Computed values

Formula & Symmetry & Case & measured & Theory & Remark & Result \\
\hline
CsTmZnTe$_3$ & Cmcm & (0 1 1) face, Zn termination above Te & - & r2SCAN+rVV10 & - & surface energy γ 0.41 J/m^2 \\
Cr$_2$NbSe$_6$ & C2/m & - & - & r2SCAN+rVV10 & - & net magnetic moment of the monolayer 5.39 μB per formula unit; monolayer thickness excluding van der Waals radii 3.23 Å; interlayer d-spacing of the bulk 6.17 Å; min. interlayer contact length 3.62 Å \\
Sr$_3$SnAs$_4$ & Pnma & V$_\text{As}$ center, site 4c at 0.18 0.25 0.79 & - & r2SCAN+rVV10 with HSE06 band edges & further charges may be stable & (+/-) thermodynamic transition level above the valence band edge 0.98 eV; (+/-) thermodynamic transition level below the conduction band edge 0.16 eV \\
Ag2FeF6 & C2/m & (110) surface, ending in Ag over 2 F & - & DFT-r2SCAN & - & mean of the two principal surface stresses (tension positive) -0.2 N/m \\
theta-aluminium oxide & C2/m & Mg$_\text{Al}$-F$_\text{O}$ complex & - & DFT-HSE06 & - & metastable (-/2-) thermodynamic transition level above the valence band edge 6.03 eV; metastable (-/2-) thermodynamic transition level below the conduction band edge 0.54 eV \\
CaIrZn3 & P4/nmm & dilute Mn solute & - & DFT-r2SCAN & it replaces Zn & enthalpy of solution at saturation 0.58 eV; volume difference relative to the pure host 1.3 Å³ per solute atom; magnetic moment of the solute atom 4.0 μ_B \\
Ba2ZnWO6 & Fm-3m & (100) surface, ending in half a plane of Ba over O, from the bulk band edges & - & DFT-HSE06 & - & E$_{vac}$ − E$_{VBM}$ 4.67 eV \\
SrSnSi$_3$O$_9$ & P-6c2 & Si$_\text{Sn}$ center & - & r2SCAN with HSE06 band edges & - & zero-phonon transition energy for electron capture by the q = +1 defect 4.58 eV; relaxation energy for electron capture in charge state +1 1.47 eV; average vibrational quantum for electron capture by a centre of charge +1 83 meV; Huang–Rhys factor (lower bound) for electron capture in the +1 charge state 17.7; classical electron capture barrier ΔE$_b$ (initial charge +1) 1.65 eV; peak photon energy emitted if electron capture by the +1 charge state is radiative 3.11 eV \\
Ge$_3$SeS$_2$ & P2$_1$/m & H$_\text{i}$ center & - & r2SCAN+rVV10 with HSE06 band edges & - & (+/-) thermodynamic transition level above the valence band edge 0.40 eV; (+/-) thermodynamic transition level below the conduction band edge 0.50 eV \\
CaFe2As2 & I4/mmm & (103) surface, ending in Fe over As & - & DFT-r2SCAN & - & local magnetic moment of the topmost Fe atoms 2.91 μ_B \\
Cd3Se2S & Cc & (010) surface, ending in Cd2SeS over Cd2SeS, from the bulk band edges & - & r2SCAN+rVV10 & - & electron affinity 4.95 eV \\
CrB$_4$ (chromium tetraboride) & Immm & one boron and one chromium atom with their lattice sites swapped, charge: 0 & - & DFT-r2SCAN & ends as another defect, in which an exchanged atom lies far from the site that it was given & E$_f$ (close antisite pair) 6.25 eV \\
tetragonal hafnium dioxide & - & V$_\text{O}$ center & - & DD-RSH-CAM & further charges may be stable & (2+/0) thermodynamic transition level above the valence band edge 5.30 eV; (2+/0) thermodynamic transition level below the conduction band edge 2.10 eV \\
SnSO$_4$ (stannous sulfate) & Pnma & - & volume 13.87 Å³/atom (diffraction) & r2SCAN+rVV10 & - & cell volume per atom 13.8 Å³ per atom \\
alpha-quartz silicon dioxide & - & V$_\text{Si}$-V$_\text{O}$ complex & - & DFT-r2SCAN & - & metastable (+/0) thermodynamic transition level above the valence band edge 0.42 eV \\
L12 triiron aluminide & - & (1 1 1) face, Fe$_3$Al termination above Fe$_3$Al & - & DFT-r2SCAN & - & electron work function 4.77 eV \\
MoRu3 & P63/mmc & (10-11) surface, ending in MoRu over 2 Ru & - & DFT-r2SCAN & - & surface energy γ 3.07 J/m^2 \\
AgZnScF$_6$ & P-31c & (10-10) face, Zn (out of ZnSc) termination above half a layer of F, half a layer of F, Sc (out of ZnSc) and Ag$_2$F$_4$, from the bulk band edges & - & DFT-r2SCAN & - & E$_{vac}$ − E$_{VBM}$ 5.48 eV \\
Ca2TiO4 & Pnma & N on O's site, site 4c at 0.05 0.25 0.72, in the growth that favours it most & - & r2SCAN with HSE06 band edges & further charges may be stable & formation energy (charge +2, Fermi level at VBM) -0.33 eV; formation energy (charge +1, Fermi level at VBM) 1.31 eV; formation energy (charge 0, Fermi level at VBM) 2.59 eV; formation energy (charge -1, Fermi level at VBM) 5.21 eV \\
Au3In2 & P-3m1 & (10-10) surface, ending in half a plane of AuIn over AuIn & - & DFT-r2SCAN & - & electron work function 4.37 eV \\
C4H3CuI2N2 & P21/c & - & - & r2SCAN+rVV10 & - & monolayer electron affinity χ 4.14 eV; monolayer thickness excluding van der Waals radii 5.33 Å; interlayer d-spacing of the bulk 6.97 Å; min. interlayer contact length 3.08 Å \\
3R-CuRhO$_2$ & - & Co$_\text{Rh}$ center, in the growth that favours it most & - & r2SCAN with HSE06 band edges & - & formation energy for E$_F$ in the middle of the band gap 0.18 eV \\
FeCo$_4$Ga$_3$ & P4/mmm & V$_\text{Ga}^{×}$ center, site 1b at 0 0 0.5, Ga-rich & - & DFT-r2SCAN & ends as Co on Ga's site beside a vacancy of Co & defect formation energy 1.23 eV \\
DyAlO3 & Pnma & (100) surface, ending in 2 O over Dy & - & DFT-r2SCAN & 4f levels left out & occupied surface-state energy relative to the VBM 0.53 eV; empty surface state depth below E$_C$ 1.78 eV; mean of the two principal surface stresses (tension positive) 1.6 N/m \\
NiCoCr$_4$S$_8$ & F-43m & (1 1 0) face, 2 S termination above 2 Cr, from the bulk band edges & - & DFT-HSE06 & - & E$_{vac}$ − E$_{VBM}$ 6.37 eV \\
ScAl$_3$C$_3$ & P6$_3$/mmc & Pm$_\text{Sc}$ center, in the growth that favours it most & - & r2SCAN with HSE06 band edges & - & formation energy for E$_F$ in the middle of the band gap 0.28 eV \\
SrLaMnTaO6 & Pc & (010) surface, ending in O over O and SrO, from the bulk band edges & - & r2SCAN+U & - & E$_{vac}$ − E$_{VBM}$ 4.99 eV \\
GaN (gallium(III) nitride) & - & Ti$_\text{Ga}$ center & - & r2SCAN with HSE06 band edges & further charges may be stable & 0–0 transition energy for hole capture starting from charge state 0 2.91 eV; relaxation energy E$_{rel}$ (hole capture, initial charge 0) 0.56 eV; ⟨ħω⟩ (h⁺ capture, initial q = 0) 79 meV; S (Huang–Rhys, lower bound) for h⁺ capture at q = 0 7.1; classical activation barrier to radiationless hole capture at a centre of charge 0 2.46 eV; PL band maximum ħω_max for radiative capture of a VBM hole in charge state 0 2.35 eV \\
wolframite nickel(II) tungstate & - & - & - & r2SCAN+U & - & magnetic moment per atom 0.00 μB per atom \\
SnGe$_3$Te$_4$ & R3m & (11-20) face, half a layer of Ge$_2$Te$_2$ termination above SnGeTe$_2$ & - & r2SCAN+rVV10 & - & outward relaxation of surface Te atoms relative to the slab center 0.01 Å; outward relaxation of surface Ge atoms relative to the slab center -0.40 Å \\
Ca$_2$Pd$_2$Ga & C2/c & V$_\text{Ga}^{×}$ center, Ga-rich & - & DFT-r2SCAN & - & defect formation energy 2.39 eV \\
pyrochlore Sc2Si2O7 & Fd-3m & interstitial O, in the growth that favours it most & - & r2SCAN with HSE06 band edges & further charges may be stable & formation energy for E$_F$ in the middle of the band gap 4.24 eV \\